Simulation summary

Q: What does r2SCAN+rVV10 give for Au2Sn2O3 (space group P21/c)?
A: The crystallographic density Dx is 10.75 g/cc, the E_hull (compound itself excluded from the hull) is 80 meV per atom, the cohesive energy (E_coh) is 4.50 eV/atom and the total density of states (TDOS) at EF is 0.17 per eV per atom.

Q: What does r2SCAN+rVV10 give for Sn2AsBr (space group R-3m) (spin polarisation off)?
A: The crystallographic density Dx is 5.76 g/cc, the cohesive energy (E_coh) is 3.18 eV/atom and the total density of states (TDOS) at EF is 0.035 per eV per atom.

Task: estimate the r2SCAN meta-GGA result for NaAgFe2S4 (space group I-4).
Answer: maximum atomic magnetic moment μ_max 3.40 Bohr magnetons, saturation magnetisation μ_0M_s 0.00 T and energy advantage of parallel spin alignment over the best alternative arrangement -502 meV per magnetic atom

Task: estimate the r2SCAN meta-GGA result for RbTiCdAs2 (space group Pnma).
Answer: maximum atomic magnetic moment μ_max 0.80 Bohr magnetons, saturation magnetisation μ_0M_s 0.09 T, magnitude of the spin polarisation P at the Fermi energy 100 % and energy advantage of parallel spin alignment over the best alternative arrangement 5 meV per magnetic atom

Q: What does r2SCAN meta-GGA give for CrTh2N3 (space group Immm)?
A: The rigidity modulus is 115 GPa and the Young's modulus of elasticity is 290 GPa.

Measurements on Mn3Pt (cubic L1_2, Pm-3m) find a band gap of 0 eV (metallic, no gap).
Task: estimate the r2SCAN+DMFT at 600 K with a fixed double counting, paramagnetic result for Mn3Pt (space group P63/mmc).
Answer: paramagnetic DMFT band gap 0.0 eV, largest instantaneous local magnetic moment along one axis from DMFT 3.67 Bohr magnetons and long-time local moment from DMFT 3.49 Bohr magnetons

Task: estimate the r2SCAN+rVV10 result for Ba2Sr4PbBiON (space group Pmmm).
Answer: volume 29.6 A^3/atom

Task: estimate the r2SCAN+rVV10 result for LaYNiS5 (space group P21/c).
Answer: crystallographic density Dx 4.61 g/cc, E_hull (compound itself excluded from the hull) 135 meV per atom and cohesive energy (E_coh) 5.21 eV/atom

Task: estimate the r2SCAN meta-GGA result for Zn2HfGeO6 (space group P21/c).
Answer: volume 12.2 A^3/atom

Q: What does r2SCAN meta-GGA give for the Ag3VO4 (010) surface (space group Pmn21)?
A: The ionization potential is 5.73 eV.

Q: What does r2SCAN+rVV10 give for CoBTe3 (space group C2/m)?
A: The crystallographic density Dx is 6.80 g/cc, the E_hull (compound itself excluded from the hull) is 81 meV per atom, the cohesive energy (E_coh) is 3.80 eV/atom and the total density of states (TDOS) at EF is 0.33 per eV per atom.

Task: estimate the r2SCAN meta-GGA result for Mg2Mn2C3 (space group C2/m).
Answer: bulk modulus 125 GPa

Q: What does G0W0 with the Wannier-Mott model (from r2SCAN) give for BaZrSe3 (space group Pnma) (remark: with the binding by the Wannier-Mott model)?
A: The calculated G0W0+BSE optical gap is 1.61 eV and the G0W0-BSE energy of the first direct exciton is 1.61 eV.

Task: estimate the r2SCAN meta-GGA result for Sc3Ti3Mn6Ge4Si2 (space group P-62m).
Answer: maximum atomic magnetic moment μ_max 3.06 Bohr magnetons, saturation magnetisation μ_0M_s 0.60 T, magnitude of the spin polarisation P at the Fermi energy 4 % and energy advantage of parallel spin alignment over the best alternative arrangement 47 meV per magnetic atom

Q: What does the relaxation of a second structure type (r2SCAN) give for NaCaBi (space group P4/nmm)?
A: The calculated Kohn–Sham gap of the half-Heusler phase is 1.55 eV.

Q: What does r2SCAN meta-GGA give for MgNiAl5 (space group P2/m)?
A: The volume is 16.1 A^3/atom.

Task: estimate the r2SCAN+rVV10 result for Y3S5 (space group P21).
Answer: crystallographic density Dx 4.20 g/cc, E_hull (compound itself excluded from the hull) 23 meV per atom and cohesive energy (E_coh) 5.81 eV/atom

Task: estimate the r2SCAN+U result for Y2NiSiO6 (space group I-42d).
Answer: crystallographic density Dx 5.00 g/cc and E_hull (compound itself excluded from the hull) 107 meV per atom

Q: What does AFQMC on cohesion (with the RPA's size correction) give for CuBS2 (space group Pmc21)?
A: The AFQMC atomization energy per atom is 4.37 eV/atom and the correlation fraction of the cohesive energy (E_coh^corr/E_coh) is 44 %.

Q: What does HSE06 hybrid DFT give for Hf4Zr3GeO16 (space group P-42m)?
A: The volume is 10.9 A^3/atom.

Task: estimate the r2SCAN meta-GGA result for β-V2N.
Answer: rigidity modulus 151 GPa and Young's modulus of elasticity 385 GPa

Q: What does r2SCAN+rVV10 give for the fluorite-type PbO2 (210) surface (remark: perhaps lowered by a distortion)?
A: The surface energy is 1.04 J m-2.

Q: What does r2SCAN meta-GGA give for K4(SeS)(CO3) (space group P3m1)?
A: The net spin moment is 0.00 μ_B/atom.

Task: estimate the r2SCAN+U+rVV10 result for FeNbO2F4 (space group Pc).
Answer: crystallographic density Dx 4.06 g/cc and E_hull (compound itself excluded from the hull) 9 meV per atom